[PBEsol] SiGe in I4̄m2, no. 119: density = 5.031 g/cm³, mean distance to the nearest neighbour = 2.559 Å, lattice constant a = 4.933 Å, lattice constant c = 2.732 Å, mean distance from the Ge site to its 6 nearest neighbours = 2.617 Å
[PBE+D3(BJ)] LiH₂AlCO₅ in Imma, no. 74: mean electron effective mass = 2.00 m_e
[HSE06+D3(BJ)] zinc blende CdTe in F4̄3m, no. 216: theoretical smallest direct gap = 1.553 eV; vs measured: band gap = 1.51 eV (single crystal, 300 K, optical absorption)
[LDA] Re₂Te₃S, nanosheet, on the lattice of W2Te3S (remark: doubtful): work function = 4.7 eV
[PBEsol] PtPd₅Si₃ in Amm2, no. 38: density of states within about 0.2 eV of the Fermi level = 0.192 states/eV per atom
[LDA] MgZnSe₂ in P4/mmm, no. 123, +4.5% shear strain between [110] and [001] (remark: doubtful): density of states within about 0.2 eV of the Fermi level = 0.163 states/eV per atom
[PBEsol] LiPd in P-6m2, +3% biaxial strain in the (10-10) plane: volume = 14 Å³/atom; vs measured: unstrained LiPd (P-6m2): volume = 13.85 Å³/atom (diffraction)
[MACE-MPA-0 (machine-learned potential)] Ba₂HgZnO₄ in P4/mmm, no. 123 (remark: without LO-TO splitting): highest zone-center phonon frequency = 596 cm-1
[PET-MAD-S 1.6 (machine-learned potential)] Mg₂Cd₃Te₅ in R3m, no. 160, -2% uniaxial strain along [0001]: volume = 34 Å³/atom
[r2SCAN+rVV10] Ta₃WO₈ in Immm, no. 71, at 20 GPa: density of states within about 0.4 eV of the Fermi level = 0.374 states/eV per atom
[PBEsol] Nb2AsP in Imm2, +0.75% uniaxial strain along [001]: longest distance from As to its first shell of neighbours = 2.608 Å, mean transverse strain = -0.200 %
[PBE] ScMnNi₄In₂ in R3̄m, no. 166, -1.5% biaxial strain in the (0001) plane: density of states within about 0.2 eV of the Fermi level = 0.596 states/eV per atom, spin polarisation near the Fermi level = -21.48 %, largest spin moment on one atom = 3.558 μB, energy relative to the unstrained cell = 5.311 meV/atom, mean in-plane stress, positive in tension = -3.932 GPa
[r2SCAN] V₃B₂ in P4/mbm, no. 127, +1.5% shear strain between [001] and [100]: density of states within about 0.2 eV of the Fermi level = 0.330 states/eV per atom, energy relative to the unstrained cell = 1.550 meV/atom, shear stress = 3.382 GPa
[PBE] Mg₂PCl in R3m, no. 160 (remark: doubtful: the gap is so narrow that the bands may be inverted): hole mass (harmonic mean over directions) = 0.345 m_e
[GLLB-SC] Ga₂B₃N₃P₂ in Cm, no. 8, at 10 GPa: mean electron effective mass = 0.45 m_e
[PBE] CdInAlO₄ in R3m, no. 160, +2% uniaxial strain along [0001] (remark: doubtful: the differences between the cells may be largely numerical noise or rounding): hole mass (harmonic mean over directions) = 2.736 m_e
[HSE06@PBE] Sn₂SSe₃ in P3m1, no. 156: theoretical band gap = 1.1 eV
[RPBE] W₂Ru₃ in R3̄m, no. 166: formation energy = 0.2 eV/atom
[PBE] MgCdZn₄O₆ in Cm, no. 8, -2.4% uniaxial strain along [010]: volume = 13 Å³/atom
[LDA] NaInFe₄O₈ in F4̄3m, no. 216 (remark: not the ground state; doubtful): net magnetic moment = 1.1 μB/atom
[PBE] Sn₄S₂SeTe, nanosheet (remark: doubtful): mean electron effective mass = 0.19 m_e
[AM05] β-CoAl: volume = 11 Å³/atom
[r2SCAN] P, sheet: electron affinity = 4.1 eV
[HSE06@PBE] WMoO₆ in P4mm, no. 99: theoretical smallest direct gap = 1.839 eV
[LDA] beta-Ti3Au in Pm-3n: density of states within about 0.2 eV of the Fermi level = 1.006 states/eV per atom
[PBEsol] ScPb2TaO6 in P4/mmm: formation energy = -2.4 eV/atom
[LDA] HfCl3 in P63/mcm, at 0.5 GPa (remark: doubtful): density of states within about 0.2 eV of the Fermi level = 0.370 states/eV per atom
[LDA] rock-salt SnS in Fm-3m: volume = 24 Å³/atom; vs measured: volume = 24.39 Å³/atom (diffraction)
[LAK] BaHg₂As₂ in I4/mmm, no. 139, -2.4% uniaxial strain along [110]: theoretical band gap = 0.0 eV
[vdW-DF-C09] MnCoNi6 in P4/mmm: net magnetic moment = 1.1 μB/atom
[PET-OMAD-S (machine-learned potential)] ZrTiSi2 in Pmn21, -4.5% biaxial strain in the (001) plane: volume = 15 Å³/atom
[r2SCAN] HfWO₅ in Pmm2, no. 25, -1% biaxial strain in the (001) plane: volume = 14 Å³/atom